Computed values

When GaCuS₂ (No. 194) is calculated with DFT-PBEsol, the lowest optical phonon at the zone centre (negative if imaginary) is 22.35 cm⁻¹.
When Te-I (uniaxially strained by +2.4% along [1-100]) is calculated with MACE-MPA-0+D3(BJ) (machine-learned potential) (remark: doubtful: it relaxed to a cell whose proportions differ from the given one's by over 8%), the lowest optical phonon at the zone centre (negative if imaginary) is 65.24 cm⁻¹.
We ran DFT-PBE on TiZrPb₂O₆ (No. 99) (uniaxially strained by -1% along [001]) and found that its lowest optical phonon at the zone centre (negative if imaginary) is 44.45 cm⁻¹, its mean electronic relative permittivity is 6.229, its long-wavelength refractive index (mean over directions) is 2.496 and its birefringence (extraordinary less ordinary index) is -0.086. In experiments on PbZr0.5Ti0.5O3 (alloy, P4mm), the refractive index is 2.54 (film, ellipsometry at 633 nm). In experiments on PbZr0.5Ti0.5O3 (perovskite, P4mm), the electronic permittivity is 5.64 (film, spectroscopic ellipsometry).
We ran DFT-r2SCAN on WC-type MoN (under biaxial strain of +0.8% in the (0001) plane) and found that its lowest optical phonon at the zone centre (negative if imaginary) is 485.2 cm⁻¹.
When Zn2SSe (P3m1) (-1% biaxial strain in the (0001) plane) is calculated with Stillinger-Weber (force field), the lowest optical phonon at the zone centre (negative if imaginary) is 97.96 cm⁻¹.
When CdMgSSe (No. 156) (+3.6% [11-20] uniaxial strain, lateral dimensions fixed) is calculated with DFT-PBEsol, the lowest optical phonon at the zone centre (negative if imaginary) is 50.00 cm⁻¹, the mean electronic relative permittivity is 5.481 and the long-wavelength refractive index (mean over directions) is 2.341.
When OsHf (No. 221) (under biaxial strain of +2% in the (111) plane) is calculated with MACE-MPA-0 (machine-learned potential), the lowest optical phonon at the zone centre (negative if imaginary) is 120.7 cm⁻¹.
When In4SeS3 (Pm) is calculated with DFT-r2SCAN, the lowest optical phonon at the zone centre (negative if imaginary) is 40.00 cm⁻¹.
When Pb₂CGe (No. 31) is calculated with PET-OMAD-S (machine-learned potential), the lowest optical phonon at the zone centre (negative if imaginary) is 29.71 cm⁻¹.
We ran DFT-PBE on Ga₂InScO₆ (No. 164) and found that its lowest optical phonon at the zone centre (negative if imaginary) is 93.00 cm⁻¹.
When Ti₂HfO₆ (No. 5) is calculated with DFT-PBEsol, the lowest optical phonon at the zone centre (negative if imaginary) is 52.47 cm⁻¹, the mean electronic relative permittivity is 3.273 and the long-wavelength refractive index (mean over directions) is 1.809.
When 6H-TiBaO₃ (uniaxially strained by -2% along [1-100]) is calculated with PET-MAD-S 1.6 (machine-learned potential), the lowest optical phonon at the zone centre (negative if imaginary) is -121.5 cm⁻¹.